1. ThHgSbP in P3m1: HSE06 calculated band gap Eg 0.9 eV
2. NaTa(BO3)2 in P-31c: HSE06 calculated band gap Eg 5.6 eV
3. K2LiVO4 in I-4: HSE06 calculated band gap Eg 5.6 eV
4. GaBr2O4(ClO2) in P21/m: GW (G0W0@r²SCAN) calculated band gap Eg 5.1 eV
5. Ag2Nb4O11 in Cmm2: GW (G0W0@r²SCAN) calculated band gap Eg 3.2 eV [observed: Ag2Nb4O11 (R3c): band gap = 3.1 eV]
6. LuBi2O4I in P4/mmm: G0W0 with spin-orbit coupling calculated band gap Eg 2.3 eV
7. ordered AuBr0.5Cl0.5 in Pmma: HSE06 calculated band gap Eg 2.5 eV
8. ordered BaCd0.5Zn0.5 in Fm-3m: r²SCAN+rVV10 calculated band gap Eg 0.0 eV